Computed values

body-centered cubic strontium, +0.8% biaxial strain in the (001) plane by DFT-r2SCAN -> computed band gap 0.0 eV; vs lab value: unstrained Sr (phase not stated): band gap = 0 eV (metallic, no gap)
Co₂OS (P6̄m2), at 2.5 GPa by DFT-PBE -> computed band gap 0.0 eV
hafnium germanate (HfGeO₄) (Pmmn) by GW (G₀W₀@PBE) -> computed band gap 2.5 eV
α-quartz silica, -0.8% biaxial strain in the (0001) plane by PBE0@PBE -> computed band gap 8.3 eV; vs lab value: unstrained SiO2 (quartz, P3121): band gap = 9.0 eV (approximate)
PdNiSi₂ (Pmn2₁), +2% biaxial strain in the (010) plane by DFT-PBE -> computed band gap 0.0 eV
AgBi₂Sb₂ (P3̄m1), at 2 GPa by DFT-PBE -> computed band gap 0.0 eV
Sr₂ZrSnO₆ (P4/mmm) by DFT (LDA) -> computed band gap 2.1 eV
2H-WSSe (P6₃mc), +4.5% shear strain between [1-100] and [11-20] by HSE06@PBE -> computed band gap 1.2 eV; vs lab value: WSSe (P3m1): optical gap = 1.89 eV (film, 1 layer, 4 K, reflectance contrast and photoluminescence)
CoAuSn₂ (P3̄m1) by DFT-r2SCAN -> computed band gap 0.0 eV
SnSiO₄ (Cmmm), +1.5% biaxial strain in the (001) plane, other dimensions held by DFT-HSE06 -> computed band gap 3.3 eV
L10 NiCu by WC+SOC -> computed band gap 0.0 eV
Al₂NP (R3m), +2% uniaxial strain along [1-100] by PBE0 (remark: doubtful: the step to a band edge, which was taken from another method's bands, may not hold here) -> computed band gap 0.0 eV